DFT results

When VN [P63/mmc] (-0.5% biaxial strain in the (0001) plane) is calculated with RPBE, the density of states within about 0.2 eV of the Fermi level is 0.355 states/eV per atom and the mean Fermi velocity is 2.789 10⁵ m/s.
When C6 Si5 Sn1 [P3m1] (-0.8% biaxial strain in the (0001) plane) is calculated with GGA-PBE, the mean electron effective mass is 0.47 m_e.
When Ba1 Ca2 O9 Ti3 [Cmmm] (+1% biaxial strain in the (100) plane) is calculated with GGA-PBEsol, the lattice constant a is 5.483 Å, the lattice constant b is 16.65 Å, the lattice constant c is 3.932 Å, the density is 4.674 g/cm³, the mean distance to the nearest neighbour is 2.093 Å and the shortest distance from Ti to its first shell of neighbours is 1.927 Å.
We ran GGA-PBEsol on Mg1 O3 Zn2 [P63mc] and found that its calculated band gap is 1.25 eV. Experiment gives Mg1 O3 Zn2 (alloy, P63mc) a band gap of 3.99 eV (film, optical transmission).
We ran GGA-PBEsol on InAl3O6 [R3] (on the lattice of GaAl3O6) and found that its calculated smallest direct gap is 4.160 eV.
When Ga1 Ge1 S4 Sb1 [I-4m2] is calculated with RPBE, the formation energy is -0.15 eV/atom.
When half-Heusler HfPtGe is calculated with GGA-PBE, the volume is 19.7 Å³/atom.
When K2Li3GaO4 [P21/c] (-0.8% biaxial strain in the (001) plane) is calculated with HSE06@PBE, the calculated band gap is 5.16 eV.
We ran GFN1-xTB (tight binding) on As3 Ga2 In1 [Imm2] and found that its lowest optical phonon at the zone centre (negative if imaginary) is 37.70 cm⁻¹.
When O4 V1 W1 [P21/c] (spins ferromagnetic) is calculated with GGA-PBE, the volume is 11.0 Å³/atom.
We ran GGA-PBE on Bi1 Li2 Nb1 O6 [R3] and found that its hole mass (harmonic mean over directions) is 2.129 m_e.
We ran mBJ on Mg2 O3 Zn1 [P-6m2] (-1% biaxial strain in the (0001) plane) and found that its hole mass (harmonic mean over directions) is 2.634 m_e.
When Al1 Bi2 Fe1 O6 [R3] (+2.25% shear strain between [0001] and [11-20]) is calculated with GGA-PBEsol, the net magnetic moment is 0.50 μB/atom.
When Cl1 N1 Zn2 [R3m] (+2% biaxial strain in the (0001) plane) is calculated with PBE+D3(BJ), the strain normal to the (0001) plane is -1.120 %.
When LaSc2N3 [P-3m1] (on the lattice of YSc2N3) is calculated with GGA-PBEsol (remark: doubtful), the density of states within about 0.2 eV of the Fermi level is 0.061 states/eV per atom.
When S1 Se1 Te1 Zn3 [Cm] (-2.4% uniaxial strain along [010]) is calculated with Stillinger-Weber (force field), the energy relative to the unstrained cell is 4.721 meV/atom and the uniaxial stress, positive in tension is -2.685 GPa.
We ran DFT-LDA on FePtNi [P3m1] (+3% biaxial strain in the (0001) plane, other dimensions held) and found that its density of states within about 0.2 eV of the Fermi level is 0.945 states/eV per atom, its mean Fermi velocity is 3.665 10⁵ m/s, its spin polarisation near the Fermi level is -59.93 %, its largest spin moment on one atom is 2.838 μB, its energy relative to the unstrained cell is 39.01 meV/atom and its mean in-plane stress, positive in tension is 15.57 GPa.
When N1 Na1 Sn1 [P63mc] (-1% uniaxial strain along [0001]) is calculated with GW (G0W0@PBE), the calculated band gap is 1.65 eV.
When Cr3 N4 Ti1 [Pm-3m] is calculated with PET-OMat-S (machine-learned potential) (remark: not the ground state; without LO-TO splitting), the highest zone-center phonon frequency is 524 cm-1.
When Al3 As1 B3 P5 [Pmm2] is calculated with r²SCAN, the hole mass (harmonic mean over directions) is 0.308 m_e.
We ran GGA-PBE on Cd4 S1 Se2 Te1 [Cm] (-1% uniaxial strain along [010]) and found that its lattice constant a is 14.59 Å, its lattice constant b is 4.357 Å, its lattice constant c is 7.647 Å, its density is 5.321 g/cm³, its mean distance to the nearest neighbour is 2.642 Å and its shortest distance from Se to its first shell of neighbours is 2.673 Å.
We ran DFT-LDA on Bi1 F1 Sn1 [P3m1] (remark: doubtful) and found that its mean Fermi velocity is 6.592 10⁵ m/s.
We ran HSE03 on hexagonal FeSe [P63/mmc] and found that its calculated band gap is 0.00 eV.
When Mo1 N2 W1 [P3m1] (P3m1 order with 12% unlike pairs) is calculated with optB88-vdW, the calculated band gap is 0.00 eV.
We ran GGA-PBEsol on LiI [P63mc] (-1.5% biaxial strain in the (0001) plane) and found that its volume is 31.3 Å³/atom. Measurements on unstrained LiI (Fm-3m) find a volume of 27.00 Å³/atom (diffraction).
We ran GGA-PBE on rock-salt NaI and found that its hole mass (harmonic mean over directions) is 0.817 m_e.
We ran GGA-PBEsol on Nb1 O10 Sb2 Ta1 [Pm] and found that its mean distance from the Sb site to its first shell of neighbours is 1.974 Å.
We ran PET-OMat-S (machine-learned potential) on Co2 Ru1 Si6 [Immm] and found that its volume is 13.8 Å³/atom.
When cubic CoSe2 is calculated with revTPSS, the net magnetic moment is 0.29 μB/atom.
When O4 Ti1 V1 [Cmmm] (-0.5% uniaxial strain along [001]) is calculated with GGA-PBEsol, the net magnetic moment is 0.17 μB/atom.
When Ni1 Pt1 Si1 [F-43m] is calculated with GGA-PBE, the volume is 14.2 Å³/atom.
We ran GGA-PBEsol on delafossite ScAgO2 [R-3m] and found that its mean electron effective mass is 0.58 m_e.